Within DFT (r2SCAN), ZrBaTeO6 in P312 is found to have a compression modulus of 89 GPa.
Within r2SCAN+rVV10, CdCs4Ge3Cl12 in R3m is found to have a calculated E_g of 1.9 eV.
Within r2SCAN+rVV10, ZnCl2O8 in P21/c is found to have a static dielectric constant κ of 6.
VMnSe in F-43m was studied in DFT (PBE), where its m_h* along the heaviest direction equals 0.85 m0, its m*_DOS,h equals 3.57 m0, its separation ΔE between the top valence band and the next lower band at the hole band edge equals 0.00 eV, its minimum VB1–VB2 splitting over states near the VBM equals 0.00 eV and its complexity factor N_v*K* for electrons equals 3.3.
Within r2SCAN+rVV10, CrAuRbO4 in Cmcm is found to have a ρ_calc of 5.28 g/cc, a decomposition energy (negative if stable) of 126 meV/atom and an energy of cohesion of 4.34 eV atom⁻¹.
LiBaSn3 in I-4m2 was studied in DFT (r2SCAN), where its ρ_calc equals 5.52 g/cc, its energy of cohesion equals 3.18 eV atom⁻¹ and its Fermi-level density of states equals 0.401 per eV per atom.
Within GW (G0W0@r2SCAN), Ag2LiCs3Te3 in P3m1 (start: r²SCAN) is found to have a calculated E_g of 1.9 eV.
Within Boltzmann equation in PET-MAD, on a structure that the potential relaxed and DFT didn't, R-Nb2O5 (temperature: 300) is found to have a direction-averaged lattice thermal conductivity at room temperature from the phonon BTE with a machine-learning interatomic potential of 7.91 W/(m K), a κ_L along the highest-κ_L direction (BTE, MLIP, 300 K) of 9.65 W/(m K), a LTC in the most thermally resistive direction at room temperature from the phonon Boltzmann equation with MLIP force constants of 4.87 W/(m K), a lattice thermal conductivity anisotropy ratio κ_max/κ_min at room temperature (BTE, machine-learned potential) of 1.98, a κ_L,avg (300 K, isotopically pure, BTE, MLIP) of 7.91 W/(m K) and a mean relative phonon linewidth at room temperature (BTE, machine-learning potential) of 3.1 %. Experiment gives Nb2O5 (amorphous) a thermal conductivity of 1.1 W/(m K) (film, 298 K, after heating to 500 C, picosecond thermoreflectance).
Within DFT (r2SCAN), ZrIrSn in Pnma is found to have a volume per atom of 20 Å³/atom. Experimentally, ZrIrSn (P-62m) has a volume of 18.88 Å³/atom (diffraction).
Within PET-OMAD, anharmonic (SCPH) (on a structure that the potential relaxed and DFT didn't), CdPbF4 in R-3m (temperature: 300) is found to have a lowest static mode wavenumber in the superlattice at room temperature from SCPH using a machine-learned force field of 33 cm-1, a lowest cell-doubling ω_static (SCPH, 300 K, MLIP) of 33 cm-1, a static frequency of the lowest Γ-point optical phonon, if polar, at room temperature from SCPH with a machine-learned potential of 58 cm-1, a degree of anharmonicity σ at room temperature from SCPH with a machine-learning potential of 0.44, a F_vib(300 K, SCPH, MLIP) of -19.9 meV/atom and a SCPH stabilisation temperature with a machine-learned force field of 0.0 K.
GeRuTe in P21/c was studied in DFT (r2SCAN) (remark: without LO-TO splitting), where its ω_max(Γ) equals 258 cm-1.
MoCuCsO4 in F-43m was studied in hybrid DFT (HSE06), where its calculated E_g equals 3.2 eV.
Within the learned potential PET-MAD, at its own relaxed structure and not DFT's, Pb3Pd2Ba in P6/mmm is found to have a volume V after geometry optimisation with a machine-learned force field of 26.73 Å³/atom, a ML-potential energy of formation for structures optimised with the same potential of -0.437 eV atom⁻¹ and a ML-potential decomposition energy (negative if stable, all structures relaxed with the same potential) of 99 meV/atom.
Bi2SeCl in R-3m was studied in a relaxation time of 10 fs in r2SCAN with spin-orbit coupling, where its peak thermoelectric power factor (PF) for holes at room temperature with a constant relaxation time of 10 fs equals 13.0 μW/(cm K²).
Sr2NH in R-3m was studied in r2SCAN+rVV10, where its ρ_calc equals 4.05 g/cc, its decomposition energy (negative if stable) equals -36 meV/atom and its energy of cohesion equals 3.56 eV atom⁻¹.
Within DFT (PBEsol), InAuMgLi in F-43m is found to have a volume per atom of 18 Å³/atom.